Calculated properties

Within rev-vdW-DF2, AlB2N3 (space group No. 12) (at a pressure of 2 GPa) is found to have an atomic volume of 9.9 Å^3/atom. Within r2SCAN, IrPd7Ge2Si6 (space group No. 6) is found to have a N(E) within ~0.4 eV of E_F of 0.243 states/eV per atom. Within PET-OMat-S (machine-learned potential), PdNiSi (space group P-62m) (+3% uniaxial strain along [0001]) is found to have an atomic volume of 12.8 Å^3/atom. Within PBE, ScPb2AsO6 (space group Imm2) (remark: doubtful) is found to have an electron effective mass of 0.54 m_e. In the lab, BiFeO3 (R3c) shows an ordered moment of 3.9 μB (for Fe, give or take 0.2, including the spin that spreads onto neighbouring oxygen, at 5 K, by inelastic neutron scattering, on a single crystal). tetragonal BFO (biaxially strained by +3% in the (001) plane) was studied in rev-vdW-DF2, where its maximum site-projected spin moment equals 3.677 μB, its strain energy equals 13.10 meV per atom and its mean biaxial stress (tension positive) equals 5.129 GPa. Within r2SCAN, TiTaAlC (space group No. 187) is found to have a heat of formation of -0.73 eV atom⁻¹. Co2ZrSi2 (space group I4/mmm) was studied in PBEsol, where its N(E) within ~0.2 eV of E_F equals 0.513 states/eV per atom, its Drude ħω_p (rms average over x, y and z) equals 4.398 eV, its Drude ħω_p (ab-plane component) equals 3.672 eV, its intraband plasma frequency ω_p (E ∥ c) equals 5.573 eV, its orientation-averaged ρλ product equals 12.34 10⁻¹⁶ Ω m² and its bulk resistivity × MFP, basal plane equals 16.35 10⁻¹⁶ Ω m². IrPdSi2 (space group No. 26) was studied in LDA, where its N(E) within ~0.2 eV of E_F equals 0.220 states/eV per atom. An isolated sheet of TiSnF8 (strained -1% along both in-plane axes) was studied in optB86b-vdW, where its electron affinity χ equals 6.92 eV. Within PBE, YInN2 (space group No. 166) (remark: without LO-TO splitting) is found to have a highest phonon wavenumber at q = 0 (without LO–TO splitting) of 528 cm-1. Nb3VC3Si (space group No. 156) was studied in PET-OMAD-S (machine-learned potential), where its heat of formation equals -0.61 eV atom⁻¹. Within r2SCAN, In2Ga2P3Sb (space group No. 38) (-2.4% strain applied along the [100] axis) (remark: doubtful: so small a gap may close between the k-points) is found to have a computed energy gap of 0.04 eV. Ti2P2As3Cl3 (space group Cm) was studied in r2SCAN, where its N(E) within ~0.2 eV of E_F equals 0.496 states/eV per atom. Ta3Al3C5 (space group No. 194) (same cell size and shape as Zr3Al3C5) was studied in PBEsol, where its N(E) within ~0.4 eV of E_F equals 0.299 states/eV per atom. Within PBEsol, Pb2ScNbO6 (lead scandium niobate) (space group No. 38) (+0.5% strain applied along the [100] axis) is found to have an atomic volume of 13.7 Å^3/atom. Within PET-OMat-S (machine-learned potential), Ba2AlAsSe6 (space group No. 123) is found to have a minimum optical phonon frequency ω_min at the Γ point (imaginary modes negative) of -183.5 cm-1. Within TPSS, ordered InAs0.2Sb0.8 (space group No. 160) (remark: doubtful) is found to have a N(E) within ~0.2 eV of E_F of 0.035 states/eV per atom. In experiments on Y2O3 (Ia-3), the band gap is 5.6 eV (approximate value). Y2O3 (yttria) (space group No. 60) was studied in PBE, where its computed energy gap equals 4.33 eV. Within PBEsol, ordered Hf0.25Ti0.75O2 (space group No. 115) (same cell size and shape as HfZr3O8) (remark: without LO-TO splitting) is found to have a highest phonon wavenumber at q = 0 (without LO–TO splitting) of 633 cm-1. NaCl-type neodymium monotelluride was studied in PBE+U, where its net spin moment equals 1.64 μ_B/atom. Within PBEsol, CoNi2CuAl4 (space group No. 47) (+0.75% strain applied along the [001] axis) is found to have an a of 2.855 Å, a b lattice parameter of 5.726 Å, a c of 5.826 Å, a mass density of 6.064 g/cm^3, an average nearest-neighbour interatomic distance of 2.475 Å and a shortest bond length from Co to its first coordination sphere of 2.475 Å. PtHgPb4 (space group No. 97) was studied in SevenNet-0 (machine-learned potential), where its heat of formation equals -0.01 eV atom⁻¹. Al2Cu (space group No. 139) (at a pressure of 12 GPa) was studied in SevenNet-l3i5 (machine-learned potential) (remark: doubtful: it relaxed to a cell whose proportions differ from the given one's by over 8%; without LO-TO splitting), where its highest phonon wavenumber at q = 0 (without LO–TO splitting) equals 388 cm-1. Within PBE, an isolated sheet of WO2 (tungsten dioxide) is found to have an electron affinity χ of 5.02 eV.